CaMg<sub>5</sub>As<sub>4</sub> (space group P-3m1)
functional: r2SCAN
volume: 22.2 Å³ per atom

SnBi<sub>4</sub>S<sub>7</sub> (space group P-3m1)
functional: vdW-DF-cx
formation energy per atom: -0.53 eV atom⁻¹

YZrGe (space group P4/nmm)
functional: PBEsol
volume: 22.4 Å³ per atom

NaHg<sub>2</sub>GaS<sub>4</sub> (space group I-42m), +0.75% (001) biaxial strain
functional: HSE06
out-of-plane strain normal to (001): -1.311 %

Ta<sub>2</sub>Cu (space group Fmmm)
functional: MACE-MPA-0 (machine-learned potential)
remark: without LO-TO splitting
maximum zone-center phonon frequency (no LO-TO splitting): 194 cm⁻¹

Sc<sub>2</sub>SSe<sub>2</sub> (space group Immm)
functional: PET-OMat-S (machine-learned potential)
volume: 23.5 Å³ per atom

Hg<sub>2</sub>Be<sub>4</sub>SeTe<sub>5</sub> (space group P3m1)
functional: PBEsol
volume: 25.1 Å³ per atom

Mo2Al3 (space group I4/mmm), -1.2% biaxial strain in the (001) plane
functional: HISS
theoretical energy gap: 0.00 eV

In2SnSTe2 (space group P3m1)
functional: optPBE-vdW
average DOS within approximately ±0.2 eV of the Fermi level: 0.236 states/eV per atom

MnFe2PtNi2 (space group C2/m)
functional: PBEsol
volume: 12.0 Å³ per atom

Zn<sub>2</sub>VSe<sub>4</sub> (space group I-4), +2.4% biaxial strain parallel to (001), zero out-of-plane strain
functional: HSE06
highest spin moment of any atom: 1.219 Bohr magnetons

TiWS3Se (space group P3m1)
functional: rVV10
formation energy per atom: -0.98 eV atom⁻¹

Li<sub>7</sub>Ag<sub>2</sub> (space group P-31m)
functional: PBEsol
softest optical mode frequency at q = 0 (negative if unstable): 81.66 cm⁻¹

SrHfF<sub>6</sub> (space group R-3)
functional: PET-MAD-S 1.6 (machine-learned potential)
formation energy per atom: -4.15 eV atom⁻¹

Y<sub>2</sub>CoCu (space group P4/mmm)
functional: r2SCAN
remark: not the ground state
longitudinal wave speed c<sub>L</sub> in a polycrystal: 4.548 km s⁻¹
aggregate shear-wave velocity V<sub>S</sub>: 2.548 km s⁻¹
Debye temperature (elastic): 309.9 K

W<sub>4</sub>Se<sub>5</sub>Te<sub>3</sub> (space group Cm), +1.2% strain applied along the [010] axis
functional: r2SCAN+D3(BJ)
distance from tellurium to the furthest atom in its first coordination sphere: 2.719 Å
mean lateral strain ε<sub>lat</sub>: -0.217 %

CoPt<sub>2</sub>Cu<sub>2</sub> (space group P-3m1), +2.4% strain applied along the [0001] axis
functional: EAM (force field)
total energy per atom referenced to zero strain: 3.822 meV atom⁻¹
uniaxial tensile stress (negative in compression): 3.932 GPa

BaFeCoP<sub>2</sub> (space group F222)
functional: SevenNet-l3i5 (machine-learned potential)
aggregate shear-wave velocity V<sub>S</sub>: 2.793 km s⁻¹
Debye temperature (elastic): 353.6 K

Nb2VNi (space group Ama2)
functional: r2SCAN+SOC
average DOS within approximately ±0.2 eV of the Fermi level: 1.283 states/eV per atom

KCd<sub>2</sub>Hg<sub>2</sub>Sb<sub>3</sub> (space group R-3m), using the KCd<sub>2</sub>Hg<sub>2</sub>As<sub>3</sub> cell parameters
functional: HSE06
theoretical energy gap: 0.00 eV

CuC6F5 (space group Cmcm)
functional: DD-r2SCANH
theoretical minimum direct band gap: 5.803 eV

Ca<sub>2</sub>TiO<sub>4</sub> (space group I4/mmm)
functional: PBEsol
strong optical absorption onset E<sub>onset</sub> at 10 μm⁻¹: 3.209 eV
spectral reflectance at 589 nm: 18.25 %
589 nm refractive index: 2.491
extinction coefficient at 589 nm: 0.000
193 nm refractive index: 2.136
extinction coefficient at 193 nm: 1.243

LiH3O2 (space group C2/m), +0.75% biaxial strain in the (001) plane
functional: HSE06+D3
theoretical minimum direct band gap: 7.022 eV
direction-averaged hole mass m<sub>h</sub> (harmonic mean): 3.276 mₑ
total energy per atom referenced to zero strain: 0.020 meV atom⁻¹
average in-plane stress (tensile positive): 0.471 GPa

InGa<sub>2</sub>TeSe<sub>2</sub> (space group P3m1), -1% (0001) biaxial strain
functional: HSE06+D3
lattice parameter a: 3.916 Å
c-axis lattice parameter: 25.51 Å
density ρ: 5.292 g/cm³
mean NN distance: 2.561 Å
shortest Se–X distance (X in the first shell): 2.506 Å
distance from selenium to the furthest atom in its first coordination sphere: 2.612 Å

Ca<sub>3</sub>MoO<sub>6</sub> (space group C2/m)
functional: PBEsol
average electron effective mass: 1.13 mₑ

C<sub>16</sub>H<sub>12</sub>N<sub>8</sub>O<sub>2</sub> (space group P-1)
functional: r2SCAN+D3(BJ)
remark: doubtful
average electron effective mass: 5.46 mₑ

Ti<sub>3</sub>VC<sub>2</sub>P<sub>2</sub> (space group P-3m1)
functional: PBEsol
average DOS within approximately ±0.4 eV of the Fermi level: 0.440 states/eV per atom
G<sub>H</sub>: 118.0 GPa
Hill Young's modulus E<sub>H</sub>: 298.3 GPa
maximum zone-centre vibrational frequency of the computational cell: 618.2 cm⁻¹
energy difference ΔE with respect to the P3m1 ordered configuration: -0.569 meV atom⁻¹
VRH Poisson's ratio: 0.264

W<sub>2</sub>CoNi<sub>2</sub>Si<sub>4</sub> (space group P3m1)
functional: RPA@r2SCAN
formation energy per atom: 0.09 eV atom⁻¹

UCo<sub>2</sub>Ge<sub>2</sub> (space group I4/mmm), +0.8% (001) biaxial strain
functional: SevenNet-l3i5 (machine-learned potential)
total energy per atom referenced to zero strain: 0.903 meV atom⁻¹
average in-plane stress (tensile positive): 1.155 GPa

beta-CuCNS (space group R3m)
functional: r2SCAN
volume: 16.9 Å³ per atom
experimental value: CuCNS (Pbca): volume = 16.53 Å³/atom (diffraction)

In<sub>2</sub>Al<sub>2</sub>P<sub>3</sub>Sb (space group R3m), -3% (11-20) biaxial strain
functional: MACE-MPA-0 (machine-learned potential)
volume: 24.6 Å³ per atom

Ba2InSnP (space group P21/m)
functional: SevenNet-0 (machine-learned potential)
softest optical mode frequency at q = 0 (negative if unstable): 36.51 cm⁻¹